Calculated properties

cubic molybdenum antimonide in #229, Sn_{Sb} center (7-fold site), 1 in 28
functional: MACE-MPA-0 (machine-learned potential)
substitution energy: 0.14 eV

monoclinic ordered YSc0.5In0.25Ga0.25N2 in #8
functional: PBE
hole effective mass (harmonic mean over directions): 0.576 mₑ

orthorhombic lead fluoride (001) surface in #19, 8.0 Å film
functional: HSEsol
calculated Eg: 5.71 eV
expt.: bulk PbF2 (CaF2 type, Fm-3m): band gap = 5.0 eV (approximate)

polar corundum FeGaO3
functional: PBE
remark: not the ground state
maximum local spin moment: 4.029 μB
expt.: FeGaO3 (Pc2_1n, Pna21): ordered moment = 3.9 μB (for Fe, Fe1 site)

tetragonal ordered Ba0.5Sr0.5O (110) surface in #123, 5.4 Å film
functional: MACE-MPA-0 (machine-learned potential)
surface energy per unit area: 0.31 J m⁻²

orthorhombic Hf4CN in #65
functional: SevenNet-l3i5 (machine-learned potential)
heat of formation: -0.94 eV atom⁻¹

hexagonal SnWSe4 in #187, Bi_{Sn} center, 1 in 4
functional: LDA
DOS within ~0.4 eV of EF: 0.344 states/eV per atom

monoclinic ordered Cs2HgTe0.5S1.5 in #6
functional: PBEsol
heat of formation: -0.86 eV atom⁻¹

trigonal SnSSe in #156, 2D sheet, 2 layers
functional: LDA
ionisation energy: 6.36 eV

orthorhombic ordered InP0.8As0.2 (100) surface in #44, 8.5 Å film
functional: PBE
nearest-neighbor distance averaged over all atoms: 2.565 Å
distance between the top and bottom atomic planes of the slab: 7.157 Å
minimum nearest-neighbour distance: 2.545 Å

monoclinic ordered PbSe0.8Te0.2 in #12
functional: AM05
calculated largest eigenvalue gap in the neighborhood of the Fermi level: 0.352 eV
calculated energy separation between the highest filled and lowest empty states: 0.352 eV

Si3C2Ge in I-4m2
functional: MACE-MPA-0 (machine-learned potential)
remark: doubtful: it relaxed to a cell whose proportions differ from the given one's by over 8%
B0: 144 GPa

orthorhombic ZnBe3O4 in #38
functional: SevenNet-0 (machine-learned potential)
frequency of the lowest Γ-point optical mode (negative values denote imaginary frequencies): 100.4 cm⁻¹

zinc selenide (110) surface, 10.1 Å film
functional: HSE06
electron affinity (EA): 3.58 eV
expt.: electron affinity = 4.12 eV ((110) face, photoemission ionisation energy minus band gap)

tetragonal WZrTe8 (100) surface in #89, 6.5 Å film
functional: PBEsol
surface energy per unit area: 0.22 J m⁻²

tetragonal Ru2NbTi in #123
functional: PBE
DOS within ~0.4 eV of EF: 0.760 states/eV per atom

Sc2TiSiO7 in Cm, (010) surface, 13.0 Å film
functional: PBE
ionisation energy: 6.25 eV

tetragonal AuSrSi3 (100) surface in #107, 6.6 Å film
functional: MACE-MPA-0 (machine-learned potential)
surface energy per unit area: 0.67 J m⁻²

InAlNSb in R3m
functional: PBE
remark: doubtful
average electron speed at the Fermi level: 4.350 10⁵ m/s

mohite (dicopper tin trisulfide), (010) slab, 5.6 Å film
functional: PBE
E_vac − EF: 4.92 eV

rhombohedral ordered Ge1.5Si1.5N4 in #146, C_{N} center (next to 3 Ge), 1 in 16
functional: PBEsol
net spin magnetisation per cell: 0.999 μB
maximum local spin moment: 0.365 μB

orthorhombic AlScPAs in #31
functional: PBEsol
V/N: 22.2 Å³ per atom

Pb4SSe2Te in C2/m, (100) surface, 7.1 Å film
functional: PBE0@PBE
ionisation energy: 5.83 eV

M-type lutetium tantalate (010) surface, 10.9 Å film
functional: HSE06@PBE
calculated Eg^dir: 5.666 eV